Cr5Ge3 in I4/mcm was studied in B3LYP (remark: in its own antiferromagnetic order), where its net magnetic moment μ equals 0.00 Bohr magnetons per atom. Within r2SCAN+D4, tetragonal diplatinum silicide is found to have a mean atomic volume of 15.3 Å³/atom. In experiments on it, the volume is 15.49 Å³/atom (diffraction). spinel cadmium chromite was studied in r2SCAN0 (remark: without LO-TO splitting), where its maximum zone-center phonon frequency (no LO-TO splitting) equals 731 cm^-1. Experimentally, CdCr2O4 (Fd-3m) has a highest zone-centre phonon of 647 cm⁻¹ (cubic spinel, single crystal, 290 K, Raman scattering). Within DFT (PBE), Heusler Cu2MnIn is found to have a mean atomic volume of 14.9 Å³/atom. When Cu2MnIn (Fm-3m) is measured, the volume is 15.02 Å³/atom (diffraction).